Within r²SCAN, ScGaN<sub>2</sub> (No. 1) is found to have an atomic volume of 12.9 A^3/atom. Within BEEF-vdW, GaAl2As2Sb (Imm2) (+1.2% biaxial strain in the (010) plane) is found to have an atomic volume of 26.4 A^3/atom. Within r²SCAN+rVV10, CdI2-type silicon(IV) sulfide (+2.25% uniaxial strain along [11-20]) is found to have an atomic volume of 18.5 A^3/atom. Measurements on unstrained SiS2 (I-42d) find a volume of 21.34 Å³/atom (diffraction). BeCdSe<sub>2</sub> (No. 26) was studied in GGA-PBEsol, where its atomic volume equals 21.9 A^3/atom. Within GGA-PBEsol, Sc3InN4 (I4/mmm) (+2% uniaxial strain along [001]) is found to have an atomic volume of 11.6 A^3/atom. Within rev-vdW-DF2, Nb<sub>4</sub>B<sub>2</sub>SnTe (No. 187) is found to have an atomic volume of 16.5 A^3/atom. ScHfIrPd (No. 216) was studied in BLYP+SOC, where its atomic volume equals 18.5 A^3/atom. Sr<sub>2</sub>CdI<sub>6</sub> (No. 162) was studied in r²SCAN+D3(BJ), where its atomic volume equals 42.9 A^3/atom.